Computed values

LAK predicts that rhombohedral MgFeC$_{2}$O$_{6}$ in R$\bar{3}$ (remark: doubtful: it includes the strain energy of another functional's geometry) has a formation energy of -1.90 eV per atom.
r2SCAN gives VAu3 in Pm-3m (spins parallel) a total magnetic moment per atom of 0.90 μB/atom.
HSE06+D3 gives C4H9PO4Te in Pc a calculated VBM–CBM gap of 4.18 eV.
r2SCAN gives monoclinic In$_{3}$Ga$_{2}$As$_{2}$Sb$_{3}$ in C2 a cell volume per atom of 29.8 Å³/atom.
PBEsol predicts that rhombohedral CaAl$_{2}$P$_{2}$ in R$\bar{3}$m has a cell volume per atom of 21.0 Å³/atom.
PBEsol gives FeCo3Pd in P-1 (+1.5% uniaxial strain along [010], other dimensions held) a DOS within ~0.4 eV of E$_{F}$ of 1.056 states/eV per atom, a DOS spin polarization near E$_{F}$ of -59.34 %, a largest local spin magnetic moment μ$_{spin}$ of 2.720 μB, a ΔE vs. the undeformed cell of 2.891 meV atom⁻¹ and a tension-positive uniaxial stress of 5.118 GPa.
TM predicts that monoclinic Cu$_{4}$Al$_{2}$InBS$_{8}$ in C2 (+0.5% (001) biaxial strain) has a hole effective mass (harmonic mean over directions) of 0.894 m_0.
In the lab, unstrained Mo5Si3 (I4/mcm) shows a band gap of 0 eV (metallic, no gap). r2SCAN gives tetragonal Mo$_{5}$Si$_{3}$ (uniaxial ε_[110] = +1.5%, ε$_{⊥}$ = 0) a calculated VBM–CBM gap of 0.00 eV.
r2SCAN+D3(BJ) gives C2H6Mg in P21/c a cell volume per atom of 8.3 Å³/atom.
PBEsol gives orthorhombic V$_{4}$CdO$_{10}$ in Amm2 (uniaxial strain ε = -0.75% along [001]) a cell volume per atom of 14.6 Å³/atom.
r2SCAN+rVV10 gives cubic NaLaTa$_{2}$O$_{6}$ in Fm$\bar{3}$m a DOS within ~0.2 eV of E$_{F}$ of 0.283 states/eV per atom.
HSE06 predicts that delafossite CuInO$_{2}$ in R$\bar{3}$m has an effective mass of electrons of 0.46 m_0.
Experimentally, unstrained Ba2YFe3O8 (P4/mmm) has an ordered moment of 3.49 μB (for Fe, 295 K, neutron powder diffraction). PBEsol gives tetragonal Ba$_{2}$YFe$_{3}$O$_{8}$ in P4/mmm (-1.5% (100) biaxial strain) a DOS within ~0.4 eV of E$_{F}$ of 0.403 states/eV per atom, a DOS spin polarization near E$_{F}$ of -53.80 % and a largest local spin magnetic moment μ$_{spin}$ of 3.157 μB.
r2SCAN gives tetragonal Ca$_{3}$W$_{2}$N$_{6}$ in I4/mmm (+2% (001) biaxial strain) a cell volume per atom of 14.0 Å³/atom.
r2SCAN gives In2B2As3Sb in Fmm2 a formation energy of 0.16 eV per atom.
PBEsol gives orthorhombic FePt$_{2}$Zn in Pmmm (magnetic moments in a 120° spiral) a total magnetic moment per atom of 0.00 μB/atom.
PBEsol predicts that cubic ZrPdAuTl in F$\bar{4}$3m has a formation energy of -0.44 eV per atom.
rVV10 gives orthorhombic C$_{2}$Cl$_{4}$N$_{3}$As in Cmcm a G$_{H}$ of 4.36 GPa, a VRH-averaged elastic modulus E of 11.86 GPa and a polycrystalline Poisson's ratio ν (Hill average) of 0.359.
mBJ predicts that cubic NaBa$_{2}$O$_{6}$At in Fm$\bar{3}$m (uniaxial strain ε = -3.6% along [001]) has a calculated min. direct gap of 2.871 eV.
PET-OMat-S (machine-learned potential) predicts that orthorhombic Ag$_{2}$HgPbS$_{2}$Te$_{2}$ in Aem2 has a G$_{H}$ of 9.52 GPa, a VRH-averaged elastic modulus E of 26.42 GPa, a polycrystalline Poisson's ratio ν (Hill average) of 0.388, a longitudinal sound velocity v$_{l}$ (polycrystalline) of 2.854 km/s, an aggregate shear-wave velocity V$_{S}$ of 1.222 km/s and an elastic-constant Debye temperature T$_{D}$ of 131.3 K.
PBEsol gives tetragonal BaNiPdP$_{4}$ in I$\bar{4}$m2 a cell volume per atom of 18.3 Å³/atom.
r2SCAN+rVV10 predicts that monoclinic C$_{5}$H$_{4}$N$_{2}$Se$_{2}$ in P2$_{1}$/m has a calculated VBM–CBM gap of 0.00 eV.
r2SCAN gives orthorhombic MgMn$_{3}$SeTe$_{3}$ in Amm2 (remark: not the ground state) a cell volume per atom of 30.9 Å³/atom.
SevenNet-l3i5 (machine-learned potential) gives LiNaBi2Te4 in Cmmm a cell volume per atom of 31.4 Å³/atom.